We ran G0W0 from r2SCAN (with r2SCAN's spin-orbit coupling added) on SiNBr (space group P2_1/c) and found that its minimum vertical band gap from one-shot GW with spin-orbit coupling is 6.73 eV and its theoretical G0W0+SOC direct–fundamental gap difference is 0.00 eV.

When TiReO4 (space group Cmmm) is calculated with DFT (r2SCAN), the total magnetic moment per atom is 0.00 Bohr magnetons per atom.

When Ni2SiO5 (space group P-1) is calculated with hybrid DFT (HSE06), the volume is 9.6 A^3/atom.

When Ta2MoFe6 (space group P-6m2) is calculated with DFT (r2SCAN), the volume is 13.3 A^3/atom.

We ran r2SCAN+rVV10 on Zn2GaSbN4 (space group I-4m2) and found that its ΔH_f is 0.08 eV atom⁻¹.

We ran DFT (r2SCAN) on Ta2OsC(10-11) surface (space group P6_3/mmc) and found that its surface energy σ is 2.40 J m-2.

We ran DFT-PBEsol on GaV4S8 (space group F-43m) and found that its volume is 16.5 A^3/atom. Measurements on it find a volume of 17.34 Å³/atom (diffraction).

When Pd15P2 (space group R-3) is calculated with PBEsol+DMFT at 600 K with a fixed double counting, paramagnetic, the E_g (DMFT, paramagnetic) is 0.0 eV, the mass renormalisation factor within DMFT is 1.06, the γ_DMFT per f.u. is 11.3 mJ/(mol K²), the largest DMFT instantaneous local moment m_inst along the spin quantisation axis is 0.71 μB and the DMFT long-time local moment along one axis in the paramagnetic state, maximum over sites is 0.02 μB.

We ran DFT (r2SCAN) on InAlO (space group P2_1/c) and found that its volume is 15.9 A^3/atom.

We ran r2SCAN+U on a (311) slab of Ni2TiO4 (nickel orthotitanate) (space group Fd-3m) (remark: may be polar) and found that its surface energy σ is 1.93 J m-2.

We ran DFT (r2SCAN) on Sr2Zn2SiN4 (space group Ccce) and found that its total magnetic moment per atom is 0.00 Bohr magnetons per atom.

When MoMn3AlAs4 (space group Cmc2_1) is calculated with r2SCAN+rVV10, the ΔH_f is -0.38 eV atom⁻¹.

We ran DFT (r2SCAN) on wurtzite lithium bromide(10-10) surface and found that its surface energy σ is 0.20 J m-2.

We ran hybrid DFT (HSE06) on GeTc2O6 (space group Pbcn) and found that its largest site-resolved magnetic moment is 1.65 μB, its saturation magnetisation μ_0M_s is 0.00 T and its lowest energy among non-FM spin configurations, referenced to FM is -113 meV per magnetic atom.

When MoGa2B (space group P-3m1) is calculated with DFT (r2SCAN), the volume is 14.1 A^3/atom.

When V4MnFe3(101) surface (space group P4/mmm) is calculated with DFT (r2SCAN), the surface energy σ is 2.71 J m-2.